DFT results

Compound & Symmetry & Method & Result & measured \\
\hline
rosiaite-type SrSb$_{2}$O$_{6}$ & - & HISS & calculated band gap by HISS 5.81 eV; calculated excess of the least direct gap over the band gap by HISS 0.18 eV & band gap = 5.0 eV (powder, optical) \\
AuRb$_{3}$Ge$_{4}$ & Pmmn & HISS & calculated band gap by HISS 1.38 eV; calculated excess of the least direct gap over the band gap by HISS 0.21 eV & - \\
ordered Ba$_{0.5}$Sr$_{0.5}$O & R-3m & HISS & calculated band gap by HISS 4.65 eV; calculated excess of the least direct gap over the band gap by HISS 0.00 eV & - \\
La2TiN3 & C2/c & HISS & calculated band gap by HISS 0.00 eV & - \\
SnSiTe$_{3}$ & P-31m & HISS & calculated band gap by HISS 0.00 eV & - \\